Compound  Symmetry  Case  Functional  Remark  Result  expt.
trigonal BaSi2  P-3m1  under uniaxial strain of -1.2% in the [0001] direction  r2SCAN  without LO-TO splitting  ω_max(Γ) 402 cm-1  BaSi2 (orthorhombic, Pnma): highest zone-centre phonon = 486 cm⁻¹ (film, Raman microscopy)
InGa3N4  P-4m2  under uniaxial strain of +2.25% in the [100] direction  r2SCAN  -  c-axis lattice parameter 9.183 Å; crystallographic density Dx 6.300 g/cc; average distance from each atom to its closest neighbor 1.988 Å; d_min(N–first shell) 1.962 Å; maximum first-shell bond length around nitrogen 2.142 Å; mean transverse strain ε_trans -0.620 %  -
Sn3Ge2CPb2  R3m  -  HSE06  -  heat of formation 0.5 eV atom⁻¹  -
Mn3PtAs  P-4m2  -  LDA+SOC  -  mean density of states in a window of roughly ±0.4 eV centred on EF 0.972 states/eV per atom; maximum local spin moment 2.911 μB; highest atom-resolved orbital moment mL in absolute value 0.032 μB  -
MgDyAlPb2  P3m1  -  PBEsol  -  net magnetization 0.9 μ_B/atom  -
double perovskite Ba2ScNbO6  -  -  SevenNet-l3i5 (machine-learned potential)  -  lowest zone-centre optic mode frequency (negative when imaginary) 98.11 cm-1  -
InGaBi2  Pmm2  cell parameters taken from InGaSb2  TASK  -  mean density of states in a window of roughly ±0.2 eV centred on EF 0.337 states/eV per atom; average band velocity magnitude at EF 11.76 10⁵ m/s  -
TiNbAl  P63/mmc  -  rev-vdW-DF2  -  mean density of states in a window of roughly ±0.2 eV centred on EF 0.476 states/eV per atom  -
CdSe  Fm-3m  +2% biaxial strain in the (001) plane  PBEsol  without LO-TO splitting  ω_max(Γ) 123 cm-1  unstrained CdSe (wurtzite, P63mc): zone-centre TO phonon = 171 cm⁻¹ (A1, Raman spectroscopy)
Bi3S3O2  I4/mmm  -  HSEsol  -  computed minimum direct band gap 0.772 eV  -
ZrPd2P2  P-3m1  -  r2SCAN  -  mean density of states in a window of roughly ±0.2 eV centred on EF 0.621 states/eV per atom; orientationally averaged unscreened plasma frequency 5.766 eV; ħω_p,ab 5.541 eV; intraband plasma frequency ωp (E ∥ c) 6.192 eV; mean ρ0 × λ over crystal directions 9.081 10⁻¹⁶ Ω m²; basal-plane ρλ 9.746 10⁻¹⁶ Ω m²  -
K2LiScI2Br4  I4/m  under biaxial strain of +1.5% in the (110) plane  PBEsol  -  average volume per atom 31 Å3/atom  -
Y3CuZn2  P4/mmm  -  MACE-MPA-0 (machine-learned potential)  without LO-TO splitting  ω_max(Γ) 135 cm-1  -
In2GaAlAs4  I-4  -  HSE06  -  computed electronic band gap 1.2 eV  -
In4Al4NAs7  R3m  at 3 GPa  HSE06  -  average volume per atom 23 Å3/atom  -
CsYCdCl6  P312  -  PBEsol  -  heat of formation -1.9 eV atom⁻¹  -
Ca2CuZnO4  P4/mmm  -  HSE06  -  heat of formation -1.7 eV atom⁻¹  -
CuO  P42/mmc  -1.6% uniaxial strain along [100]  TM  -  mean density of states in a window of roughly ±0.2 eV centred on EF 0.567 states/eV per atom; average band velocity magnitude at EF 2.932 10⁵ m/s; ΔE vs. the undeformed cell 1.776 meV per atom; σ_uniaxial (tensile > 0) -2.494 GPa  -
Zn4SSeTe2  Cm  under uniaxial strain of +1.5% in the [010] direction  DD-r²SCANH  -  computed electronic band gap 1.6 eV  -
TaNb2Ru  F-43m  -  HSEsol  -  computed electronic band gap 0.0 eV  -
Ca2SrHf2O7  I4/mmm  -  PBEsol  without LO-TO splitting  ω_max(Γ) 755 cm-1  -
CsMg4PAs2  P4/mmm  -  r²SCAN+D3(BJ)  -  average volume per atom 26 Å3/atom  -
anatase TiO2  I41/amd  -  HSE06  -  computed minimum direct band gap 3.911 eV  smallest direct gap = 3.5 eV (anatase)
CsRbBi2F8  C2  -  TASK  doubtful  effective mass of electrons 1.29 m_e  -